DFT results

ScNiNO (Pmmm) by DFT (r2SCAN) -> formation energy -1.75 eV per atom
δ′-niobium nitride (P6₃/mmc), +3% uniaxial deformation along [112̄0] by optB88-vdW -> volume 11.0 Å³ per atom [experiment: unstrained NbN (P63/mmc): volume = 10.55 Å³/atom (diffraction)]
SnHg₃S₄ (P4̄3m), (001) biaxial strain, ε = -1% by hybrid DFT (HSE06) -> calculated band gap 1.00 eV
LiFeBr2I2 (C2), -1.5% biaxial strain in the (001) plane by DFT (PBEsol) (remark: doubtful) -> hole mass (harmonic mean over directions) 1.344 m_e
Sc₄SbTe₄ (C2/m), uniaxial ε_[001] = +2%, ε⊥ = 0 by HISS -> calculated band gap 0.00 eV
HfNi₄Li (F4̄3m) by DFT (PBEsol) (remark: without LO-TO splitting) -> highest zone-center phonon frequency 393 cm⁻¹
C₈H₁₂S₄ (P1̄), at p = 0.5 GPa by rVV10 -> mean electron effective mass 2.46 electron masses
Sc₈AsP₅S₂ (Immm) by HSEsol -> calculated band gap 0.00 eV
C₅H₆O₂ (P2₁/c) by B1WC -> calculated smallest direct gap 4.058 eV
ordered MoTe₁.₂₅S₀.₇₅ (Cm), shear strain of +4.5% between the [001] and [010] directions by r²SCAN+rVV10 -> energy relative to the unstrained cell 8.661 meV/atom, shear stress 2.680 GPa
Pd₇Al (I4/mmm), (001) biaxial strain, ε = +0.8% by DFT (r2SCAN) -> density of states within about 0.2 eV of the Fermi level 1.063 states/eV per atom, mean in-plane stress, positive in tension 1.041 GPa
NaScPb₂O₆ (R3) by hybrid DFT (HSE06) -> calculated band gap 2.08 eV
ScAuPd4 (F-43m) by DFT (r2SCAN) -> Poisson's ratio (Hill average) 0.333, longitudinal speed of sound in a polycrystal 4.622 km/s, transverse speed of sound in a polycrystal 2.315 km/s, elastic Debye temperature 303.1 K
Cd₃S₂Te (Cm), (001) biaxial strain, ε = +3% by hybrid DFT (HSE06) -> calculated smallest direct gap 1.396 eV, hole mass (harmonic mean over directions) 0.347 m_e, energy relative to the unstrained cell 13.34 meV/atom, mean in-plane stress, positive in tension 2.536 GPa
Fe₆GaCd (P4/mmm), at the lattice parameters of Fe₆GaIn by DFT (r2SCAN) -> elastic constant C44 110.0 GPa, largest spin moment on one atom 2.795 μB
CsAg₂PS₄ (I4̄2m) by HSE06@PBE -> calculated band gap 2.33 eV